Calculated properties

[PBE] marcasite-type ruthenium diphosphide: mean atomic volume = 14.7 Å³/atom; vs measured: volume = 14.42 Å³/atom (diffraction)
[PET-OMat-S (machine-learned potential)] W5Ti3 (No. 155): mean atomic volume = 16.4 Å³/atom
[PBE] fcc silver, 9 GPa: mean atomic volume = 16.5 Å³/atom; vs measured: Ag (Fm-3m) at ambient pressure: volume = 16.87 Å³/atom (diffraction)
[AM05] body-centered cubic molybdenum, 10 GPa: mean atomic volume = 14.7 Å³/atom; vs measured: Mo (Im-3m) at ambient pressure: volume = 15.59 Å³/atom (diffraction)
[PBE] rock-salt cesium hydride (No. 225): mean atomic volume = 33.2 Å³/atom; vs measured: volume = 32.40 Å³/atom (diffraction)
[PET-OMat-S (machine-learned potential)] SrZn5 (No. 191): mean atomic volume = 19.1 Å³/atom; vs measured: SrZn5 (Pnma): volume = 19.59 Å³/atom (diffraction)
[PBE] γ-TiCu (No. 129), (110) biaxial strain, ε = -2.4%: mean atomic volume = 14.0 Å³/atom; vs measured: unstrained TiCu (P4/nmm): volume = 14.22 Å³/atom (diffraction)
[CHGNet 0.3.0 (machine-learned potential)] PtCoO2 (No. 166), (0001) biaxial strain, ε = +4.5%: mean atomic volume = 11.4 Å³/atom
[EAM (force field)] Ti3Mo3Al2 (No. 155): mean atomic volume = 17.2 Å³/atom
[PW91] fluorite-type AuGa2: mean atomic volume = 20.4 Å³/atom; vs measured: volume = 18.57 Å³/atom (diffraction)
[PET-OMat-S (machine-learned potential)] ZnMg2N2 (P-3m1): mean atomic volume = 11.6 Å³/atom
[PBE+D3(BJ)] sodium iodide (NaI) (No. 225): mean atomic volume = 32.7 Å³/atom; vs measured: volume = 33.90 Å³/atom (diffraction)